Computed values

crystal; symmetry; system; method; result; experiment
antifluorite dimagnesium germanide; -; -; revPBE+D3; εs 21; static permittivity = 21.7
hcp scandium; -; -; MS2; "cell length a 3.286 Å; lattice parameter c 5.307 Å"; a = 3.31, c = 5.27 Å (293 K)
orthorhombic silicon(IV) selenide; -; -; r2SCAN+D4; "cell length a 5.986 Å; unit-cell edge length b 9.749 Å; lattice parameter c 5.848 Å"; a = 5.998, b = 9.669, c = 5.851 Å (diffraction, on the paper's own axes)
rock-salt KBr; Fm-3m; -; HSE06; "polycrystalline shear modulus G 7.97 GPa; polycrystalline Young's modulus E 20.2 GPa; isotropic Poisson's ratio 0.265; elastic stiffness c11 32.7 GPa; elastic stiffness c12 5.1 GPa; elastic stiffness c13 5.1 GPa"; shear modulus = 7.9 GPa, Young's modulus = 26.9 GPa (cubic, single crystal), Poisson's ratio = 0.283 (298.15 K), C11 = 34.6 GPa (adiabatic), C12 = 5.8 GPa (NaCl type, single crystal, 298 K, adiabatic)
Cs2AgF4; Cmce; -; PBE+D3; spin magnetic moment of Ag 0.46 μ_B; -
hexagonal dicerium trioxide; -; after r2SCAN+U structural relaxation; B3LYP; calculated direct gap Eg^dir 3.22 eV; band gap = 2.4 eV (optical measurement)
K4Nb6O17 (tetrapotassium hexaniobate); Pna21; at the r²SCAN equilibrium geometry; LAK; calculated bandgap energy 3.4 eV; band gap = 3.4 eV (layered structure)
La4Ni3O10 (La-4310); Cmce; -; vdW-DF2; ΔEf -2.7 eV atom⁻¹; -